keatite (SiO₂) (P4₃2₁2, no. 96) by HSE06 hybrid DFT → computed minimum direct energy gap 7.61 eV [experimental value: SiO2 (P42/mnm): optical gap 8.75 eV (single crystal, 290 K, optical absorption threshold)]
TaNb₂VIr₄Ge₄ (Pmm2, no. 25) by r2SCAN with the gap of HSE06, with independent particles → imaginary part of the film's refractive index at 365 nm 2.45, n (film, λ = 365 nm) 4.05